First-principles data

formula, symmetry, system, method, mean atomic volume [Å³/atom], lab value
Sn2GeTe3, P-3m1, +0.8% biaxial strain in the (10-10) plane, GGA-PBEsol, 29.3, -
Bi3Sb5 (bismuth antimonide), R3m, -, MACE-MPA-0+D3(BJ) (machine-learned potential), 31.8, -
CaPt5 intermetallic, P6/mmm, ε_biax = +1% in the (11-20) plane, PET-OMat-S (machine-learned potential), 18.7, -
Ag, Fm-3m, -, GGA-PBEsol, 16.6, volume 17.06 Å³/atom (diffraction)
Ga2Al2SnO8 (gallium aluminum tin oxide), C2/m, uniaxial strain ε = +1% along [001], PET-OMAD-S (machine-learned potential), 11.1, -
TiWO5 (titanium tungsten oxide), Pmn2_1, -, MACE-MPA-0 (machine-learned potential), 13.7, -
Ga2PSb, P-4m2, ordered P-4m2 structure with 50% unlike-atom pairs, r²SCAN, 24.3, -
Ag6InSn intermetallic, P4/mmm, -, LDA, 17.6, -
Na4CoSn2, C2/m, -, GGA-PBE, 26.2, -
Mo2Zr2TiN5, R-3m, -, SCAN, 10.7, -
PbMgSSe, R3m, -, GGA-PBEsol, 29.2, -
HgZn5STe5, P3m1, -, Stillinger-Weber (force field), 27.5, -
ZrSnGe4Si2O16, Cm, uniaxial strain ε = -1.6% along [001], rigid-ion Morse (force field), 9.8, -
CdZn3S4 (cadmium zinc sulfide), P3m1, -, r²SCAN, 20.9, -
Ba2ZnTeO6, Fm-3m, -, MACE-MPA-0 (machine-learned potential), 14.2, -
B4NPAs2, Pmm2, 6 GPa, LDA, 12.6, -